Simulation summary

monoclinic AuIn2Sn2Sb [P2/m], 1 + 1 superlattice by DFT (PBEsol) => volume 27.1 Å³ per atom
orthorhombic Ti4Ni3Pt3 [Amm2], 1 + 1 superlattice by MACE-MPA-0 (machine-learned potential) => volume 14.5 Å³ per atom
InSn [P-6m2], 1 + 1 superlattice by r2SCAN meta-GGA => volume 26.7 Å³ per atom
tetragonal Zr4TaWAu2 [P4/mmm], 1 + 1 superlattice by DFT (PBEsol) => volume 19.1 Å³ per atom
rhombohedral LiCoIrSi [R-3m], 2 + 2 superlattice by r²SCAN+rVV10 => volume 11.0 Å³ per atom
monoclinic ordered AgIn0.5Ga0.5O2 [P2/m], 1 + 1 superlattice by HSE06 hybrid DFT => volume 13.4 Å³ per atom
rhombohedral ordered Hf2CTe0.5Se0.5 [R3m], 1 + 1 superlattice by HSE06 hybrid DFT => volume 16.6 Å³ per atom
L10 TaIr by r2SCAN meta-GGA => volume 15.9 Å³ per atom [experiment: TaIr (Pmma): volume 15.47 Å³/atom (diffraction)]
orthorhombic TaTi [Pmma], 2 + 2 superlattice by EAM (force field) => volume 17.7 Å³ per atom
Y3CdN [P4/mmm] by PET-OMat-S (machine-learned potential) => volume 22.5 Å³ per atom
TaMn2B [Cmcm] by HISS => volume 10.9 Å³ per atom
triclinic ordered PbSi2.5Ge2.5 [P-1], 2 + 2 superlattice by PET-OMat-S (machine-learned potential) => volume 24.9 Å³ per atom
trigonal ordered Al0.5Ga0.5N [P3m1], 1 + 1 superlattice by HSE06 hybrid DFT => volume 10.8 Å³ per atom
rhombohedral ordered Ta0.5Nb0.5S2 [R3m], 2 + 2 superlattice by HSE06+D3(BJ) => volume 17.8 Å³ per atom
LaYMgAl [P4mm] by DFT (PBEsol) => volume 26.3 Å³ per atom
tetragonal V6PdPt [P-4m2], 2 + 2 superlattice by HSE12 => volume 13.5 Å³ per atom
monoclinic SrMgNiPdSi2 [P2/m], 1 + 1 superlattice by DFT (PBEsol) => volume 18.1 Å³ per atom
tetragonal Pd4AgAuSn2 [P4/mmm], 1 + 1 superlattice by SCAN => volume 16.5 Å³ per atom
tetragonal MnPd4Ni3 [I4/mmm] by DFT (PBEsol) => volume 12.9 Å³ per atom
trigonal YCu3AsP [P3m1], 1 + 1 superlattice by DFT (PBEsol) => volume 15.1 Å³ per atom
trigonal Ir3PtNi2 [P3m1] by DFT (PBEsol) => volume 13.3 Å³ per atom
orthorhombic potassium metaniobate (KNbO3) [Amm2] by r2SCAN meta-GGA => volume 13.0 Å³ per atom [experiment: volume 12.94 Å³/atom (diffraction)]
tetragonal BGe2As [I-42d] by DFT (PBEsol) => volume 17.8 Å³ per atom
trigonal Ni4BC [P-3m1], 2 + 2 superlattice by r2SCAN meta-GGA => volume 9.1 Å³ per atom
Cu2AuGaSe2S2 [P-42m], 2 + 2 superlattice by r2SCAN meta-GGA => volume 20.6 Å³ per atom
AgAu [Pm-3m], 1 + 1 superlattice by rSCAN => volume 17.7 Å³ per atom
monoclinic Ti2AgAu [P2/m], 2 + 2 superlattice by MACE-MPA-0 (machine-learned potential) => volume 17.1 Å³ per atom
tetragonal ordered BaTa0.5Nb0.5O3 [P4/mmm], 1 + 1 superlattice by MACE-MPA-0 (machine-learned potential) => volume 14.2 Å³ per atom
hexagonal ScHBr2 [P63/mmc] by rev-vdW-DF2 => volume 19.2 Å³ per atom
ScCu2Ag2Sn [Imm2], 1 + 1 superlattice by r2SCAN meta-GGA => volume 17.1 Å³ per atom
L12 PtCu3 by MACE-MPA-0 (machine-learned potential) => volume 13.0 Å³ per atom
monoclinic Ti4GaCuZn6 [P2/m], 1 + 1 superlattice by r2SCAN meta-GGA => volume 14.7 Å³ per atom